First-principles data

Crystal & Symmetry & Case & observed & Method & Remark & Result \\
\hline
FeCoPtNi & I-4m2 & - & Fe0.25Co0.25Ni0.25Pt0.25 (alloy, Fm-3m): saturation moment per atom = 1.456 μB (50 K, isothermal magnetization curve) & DFT-r2SCAN & - & magnetization M 1.51 μB/atom \\
Au2Ag7Sn3 & Amm2 & Ga dopant on a Sn site (Ga_{Sn}) (next to 6 Ag and 6 Sn), 1/9 substitution & - & DFT-r2SCAN & - & density of states N(E) averaged over approximately E_F ± 0.4 eV 0.287 states/eV per atom \\
ScSeCl & Pmmn & ultrathin sheet, 1 monolayer & - & evGW0@r2SCAN & - & theoretical E_g^dir 4.129 eV \\
Ir2In3 & P-3m1 & (0001) slab, film thickness 11.0 Å & - & DFT (LDA) & - & density of states N(E) averaged over approximately E_F ± 0.2 eV 0.553 states/eV per atom \\
manganese & P6_3/mmc & (0001) slab, film thickness 15.9 Å & - & vdW-DF3-opt1 & - & surface energy γ 3.01 J/m2 \\
BaTl2Cr2O8 & R-3m & neutral O interstitial, 26-atom cell & - & DFT-r2SCAN & - & net spin magnetisation per cell 2 μ_B; maximum site-projected spin moment 1.528 μ_B \\
BaSr4Ca & P4/mmm & (101) slab, film thickness 13.3 Å & - & rev-vdW-DF2 & - & density of states N(E) averaged over approximately E_F ± 0.2 eV 1.395 states/eV per atom \\
ScAsO3 & R3m & - & - & DFT-r2SCAN & - & electron effective mass 1.16 m₀ \\
gamma-Nb4N3 & I4/mmm & Ca dopant on a Nb site (Ca_{Nb}) (5-fold site), 1/20 substitution & - & DFT-PBEsol & - & substitutional energy 0.46 eV \\
PtNi2B & Cmcm & - & - & r2SCAN+rVV10 & - & V/N 10.3 Å3/atom \\
yttrium(III) telluride & Fddd & (100) slab, film thickness 8.6 Å & - & AM05 & - & ionization potential (IP) 4.75 eV \\
ZnBi2O6 & P-31m & (11-20) surface, 8.2 Å film & ZnBi2O6 (P42/mnm): band gap = 1.8 eV (approximate, n-type conducting) & DFT-HSE06 & - & theoretical band-gap energy 2.24 eV \\
CrRu2 & C2/m & (100) slab, film thickness 18.5 Å & - & DFT-r2SCAN & - & mean NN distance 2.514 Å; height difference between the highest and lowest nuclei in the film 17.01 Å; minimum nearest-neighbour distance 2.427 Å \\
IrSn & P-3m1 & Fe dopant on a Sn site (Fe_{Sn}), 1/18 substitution & - & DFT-HSE06 & doubtful: it includes the strain energy of another functional's geometry & substitutional energy 1.76 eV \\
Rb4NiO4 & C2/m & (010) slab, film thickness 12.7 Å & - & HISS & - & magnetization M 0.22 μB/atom \\
TaNb4Si3 & C2/c & Ga dopant on a Si site (Ga_{Si}) (next to 8 Nb and 2 Si), 1/12 substitution & - & PET-MAD-S 1.6 (machine-learned potential) & - & substitutional energy 0.74 eV \\
PdNiCuSn & I-4m2 & - & - & DFT-HSE06 & - & density of states N(E) averaged over approximately E_F ± 0.4 eV 0.326 states/eV per atom \\
double perovskite Ba2NiMoO6 & - & - & - & MACE-MPA-0 (machine-learned potential) & - & K_0 117 GPa \\
CaAgAuSiS4 & C2 & - & - & SCAN+rVV10 & doubtful: it includes the strain energy of another functional's geometry & mixing enthalpy with respect to I222 CaAu2SiS4 and I222 CaAg2SiS4 8.127 meV per atom \\
8H-silicon carbide & P6_3mc & Mn dopant on a Si site (Mn_{Si}) (site 2 of 4), Mn doping level: 3.12% & - & PBEsol+DMFT & - & largest paramagnetic-state d-shell local moment at long times 2.976 μ_B; highest instantaneous on-site magnetic moment of the d electrons 3.281 μ_B \\
PbCd3SSe3 & Pmm2 & - & - & DFT-r2SCAN & - & formation energy from the elements -0.65 eV/atom \\
Hf4PtS10 & C2/m & ultrathin sheet, 1 monolayer & - & r2SCAN+rVV10 & - & CBM depth below vacuum 5.06 eV \\
ordered HgSn0.5Si0.25Ge0.25As2 & Amm2 & - & - & DFT-r2SCAN & - & density of states N(E) averaged over approximately E_F ± 0.4 eV 0.152 states/eV per atom; mixing enthalpy with respect to I-42m Hg2SnSiAs4 and I-42m Hg2SnGeAs4 1.031 meV per atom \\
CaNiGa6 & P4/mmm & Al substituting for Ga (9-fold site), 1 in 24 & - & DFT-r2SCAN & - & lattice parameter a 4.182 Å; lattice parameter c 8.066 Å; ⟨d_NN⟩ (dopant site, 9-fold coordination) 2.715 Å; relative variation of the volume per atom -0.065 % \\